First-principles data

Q: What does TM give for Ta3ZrC4 (space group Pm-3m)?
A: The V/N is 11.4 Å³ per atom.

Task: estimate the PET-OMat-S (machine-learned potential) result for Ni2Pd2PtFe3 (space group Amm2) (+1% biaxial strain in the (010) plane).
Answer: V/N 13.3 Å³ per atom

Q: What does PBEsol give for Al4RhRu (space group Cmmm)?
A: The electronic density of states near the Fermi level (within about 0.2 eV) is 0.525 states/eV per atom.

Task: estimate the PBEsol result for BiAlO3 (space group C2/m) (+2% biaxial strain in the (001) plane, other dimensions held).
Answer: calculated VBM–CBM gap 2.49 eV

Q: What does vdW-DF-C09 give for SnSbF5 (space group P1) (remark: doubtful)?
A: The electron effective mass m* is 1.47 m₀.

Q: What does r2SCAN+rVV10 give for Mo4Te5S3 (space group Cm)?
A: The calculated minimum direct band gap is 1.092 eV.

Task: estimate the rev-vdW-DF2 result for SnGe5N8 (space group F-43m) (on the lattice of SnSi5N8).
Answer: electron effective mass m* 0.41 m₀

Q: What does PBEsol give for Al3ScB2N6 (space group P3m1) (at 10 GPa)?
A: The V/N is 9.1 Å³ per atom.

Q: What does MACE-MPA-0 (machine-learned potential) give for In4GaAs5 (space group R-3m)?
A: The V/N is 22.5 Å³ per atom.

Q: What does HSE06 give for Nb5C4N (space group R-3m)?
A: The lowest q = 0 optical phonon frequency ν_opt (minus sign if imaginary) is 102.3 1/cm.

Task: estimate the HSE06+D3 result for C8H6S2 (space group P21/c).
Answer: smallest first-neighbour distance of hydrogen 1.079 Å and distance from hydrogen to the furthest atom in its first coordination sphere 1.082 Å

Task: estimate the BEEF-vdW result for W2VSnS8 (space group Imm2) (-2.25% biaxial strain in the (010) plane, other dimensions held).
Answer: electronic density of states near the Fermi level (within about 0.4 eV) 0.243 states/eV per atom, spin polarization near the Fermi level 31.75 % and highest spin moment of any atom 1.164 μ_B

Task: estimate the PBEsol result for Al6ScBN8 (space group P3m1).
Answer: hole effective mass mh* harmonically averaged over directions 0.987 m₀

Task: estimate the PBEsol result for CaIrO3-type Fe2O3 (+1.2% biaxial strain in the (010) plane) (remark: doubtful).
Answer: V/N 8.7 Å³ per atom
Experiment gives unstrained Fe2O3 (R-3c) a volume of 10.04 Å³/atom (diffraction).

Q: What does PBEsol give for Sn4SbAs2 (space group C2)?
A: The electronic density of states near the Fermi level (within about 0.4 eV) is 0.437 states/eV per atom and the total-energy difference E − E(ordered I-42m) is 23.57 meV/atom.

Q: What does LDA give for CoFeSc4 (space group P4/mmm)?
A: The magnetic moment per atom is 0.00 Bohr magnetons per atom.

Q: What does LDA give for IrBa4Se6 (space group R-3c) (remark: doubtful: it includes the strain energy of another functional's geometry)?
A: The E_f is -1.62 eV/atom.

Task: estimate the PET-OMat-S (machine-learned potential) result for PtTbAs (space group F-43m).
Answer: V/N 22.3 Å³ per atom

Task: estimate the r2SCAN+D3(BJ) result for β-InSe (space group P63/mmc) (+2% biaxial strain in the (0001) plane).
Answer: V/N 30.5 Å³ per atom

Q: What does PBEsol give for C14 Laves phase Cr2Ti?
A: The V/N is 13.0 Å³ per atom.
In the lab, it shows a volume of 14.05 Å³/atom (diffraction).

Q: What does EAM (force field) give for W5Mo4 (space group C2/m) (-1% biaxial strain in the (001) plane)?
A: The V/N is 15.7 Å³ per atom.

Task: estimate the LDA result for C10H8Cl2F2N2Pt (space group P-1) (at 0.5 GPa).
Answer: electron effective mass m* 2.07 m₀

Q: What does r2SCAN+D3(BJ) give for C20H10N2 (space group P-1) (remark: doubtful: two programs disagree under rVV10)?
A: The unit cell dimension a is 3.761 Å.
In the lab, C20H10N2 (P-1) shows a = 3.79, b = 12.861, c = 13.503 Å (100 K, X-ray diffraction, on the paper's own axes).

Task: estimate the HSE06 result for Ba2FePbF6 (space group P4/mmm) (on the lattice of Ba2FePbO6).
Answer: highest spin moment of any atom 2.910 μ_B